Simulation summary

Ge3Si [P-4m2]
functional: rVV10
remark: without LO-TO splitting
top zone-centre optical mode: 376 cm⁻¹

MnPtSb [#216]
functional: MACE-MPA-0 (machine-learned potential)
remark: without LO-TO splitting
top zone-centre optical mode: 167 cm⁻¹

GeBi2Te4 [#119]
functional: MACE-MPA-0 (machine-learned potential)
remark: without LO-TO splitting
top zone-centre optical mode: 106 cm⁻¹
lab value: GeBi2Te4 (R-3m): highest zone-centre phonon 152 cm⁻¹ (single crystal, 300 K, Raman scattering)

B1 ScN
functional: DFT (PBEsol)
remark: without LO-TO splitting
top zone-centre optical mode: 305 cm⁻¹
lab value: ScN (Fm-3m): highest zone-centre phonon 340.7 cm⁻¹ (film, spectroscopic ellipsometry)